Simulation summary

Within PBEsol, cubic OPbTi3 in Pm-3m, No. 221 is found to have a bulk modulus of 146 GPa.
Within PBEsol, tetragonal Cs2F5In in P4/mmm, No. 123 is found to have a bulk modulus of 21 GPa.
Within PET-MAD-S 1.6 (machine-learned potential), ScPd6Pb2 in P-62m is found to have a bulk modulus of 111 GPa.
Within EAM (force field), orthorhombic Au2Pt3Ti in Cmmm, No. 65 is found to have a bulk modulus of 193 GPa.
orthorhombic AlCu3Pt2TaTi in Pmm2, No. 25 was studied in MACE-MPA-0 (machine-learned potential), where its bulk modulus equals 175 GPa.
Mn2Rh3Ge in P-3m1 (at 6 GPa) was studied in HSE06, where its bulk modulus equals 216 GPa.
tetragonal Cu3Fe in I4/mmm, No. 139 (in the unit cell of FeIr3) was studied in SevenNet-l3i5 (machine-learned potential), where its bulk modulus equals 102 GPa.
orthorhombic CoMn in Cmmm, No. 65 was studied in PET-OMat-S (machine-learned potential) (remark: not the ground state), where its bulk modulus equals 129 GPa.
Within rVV10, triclinic C8H7BrS2 in P-1, No. 2 is found to have a bulk modulus of 13 GPa.
Experimentally, CoTi (Pm-3m) has a bulk modulus of 154 GPa. B2 CoTi in Pm-3m, No. 221 was studied in EAM (force field), where its bulk modulus equals 129 GPa.
Within MACE-MPA-0+D3(BJ) (machine-learned potential), trigonal O6RuSrTe in P-31m, No. 162 is found to have a bulk modulus of 75 GPa.
monoclinic AlGe2O7Sc in C2, No. 5 was studied in PBEsol, where its bulk modulus equals 154 GPa.
Within r2SCAN, cubic Mo15Ta in Pm-3m, No. 221 is found to have a bulk modulus of 270 GPa.
cubic MgMo5Te8 in F-43m, No. 216 was studied in r2SCAN, where its bulk modulus equals 84 GPa.
In the lab, Ne (solid) at ambient pressure shows a bulk modulus of 1.1 GPa (temperature above 0 K). Within r2SCAN+D3(BJ), cubic neon in Fm-3m, No. 225 (4 GPa) is found to have a bulk modulus of 26 GPa.
Within PET-OMat-S (machine-learned potential), trigonal Mo3Nb4Ni2 in P-3m1, No. 164 is found to have a bulk modulus of 190 GPa.
Within PET-OMat-S (machine-learned potential), orthorhombic CoRh2Ta in Ama2, No. 40 is found to have a bulk modulus of 228 GPa.
When Cr2AlC (P63/mmc) is measured, the bulk modulus is 166 GPa (anvil cell compression). Within MACE-MPA-0 (machine-learned potential), rhombohedral chromium aluminium carbide in R3m, No. 160 is found to have a bulk modulus of 173 GPa.
cubic MnMoTa2 in Fm-3m, No. 225 was studied in r2SCAN, where its bulk modulus equals 242 GPa.
Within PET-OMat-S (machine-learned potential), Mg5Sn3 in P4/mmm is found to have a bulk modulus of 42 GPa.
Within HSE06, rhombohedral Co2Ga4NiY in R-3m, No. 166 is found to have a bulk modulus of 120 GPa.
UAu2 in Cmcm was studied in SevenNet-0 (machine-learned potential) (remark: doubtful: it relaxed to a cell whose proportions differ from the given one's by over 8%), where its bulk modulus equals 95 GPa.
Within r2SCAN, monoclinic NiS4V2 in C2/m, No. 12 (in the unit cell of NiAl2S4) (remark: doubtful: the cells may be in different spin or electronic states, so their differences needn't come from the stated change) is found to have a bulk modulus of 76 GPa.
In the lab, unstrained NbC (Fm-3m) shows a bulk modulus of 296 GPa. Within PBEsol, cubic niobium(IV) carbide in Fm-3m, No. 225 (in the unit cell of HfC) is found to have a bulk modulus of 198 GPa.
Within PET-OMat-S (machine-learned potential), orthorhombic CdCu2S4Si in Ama2, No. 40 is found to have a bulk modulus of 52 GPa.
tetragonal Ca4ClPSe2 in I4/mmm, No. 139 was studied in PBEsol, where its bulk modulus equals 47 GPa.
Within PET-OMat-S (machine-learned potential), Mg2BO3F in R-3c is found to have a bulk modulus of 74 GPa.
monoclinic CoRuSi2Zr2 in C2/m, No. 12 was studied in PET-OMat-S (machine-learned potential), where its bulk modulus equals 169 GPa.
LiSr2CuO4 in P4/mmm was studied in vdW-DF2, where its bulk modulus equals 88 GPa.
tetragonal AlCdPd2Sr in I-4m2, No. 119 (in the unit cell of SrPd2GaAl) was studied in PET-OMat-S (machine-learned potential), where its bulk modulus equals 92 GPa.
Within PBEsol, hexagonal AuGaSc in P-6m2, No. 187 is found to have a bulk modulus of 113 GPa.
Ti2Al3 in I4/mmm was studied in EAM (force field) (remark: doubtful: it relaxed to a cell whose proportions differ from the given one's by over 8%), where its bulk modulus equals 55 GPa.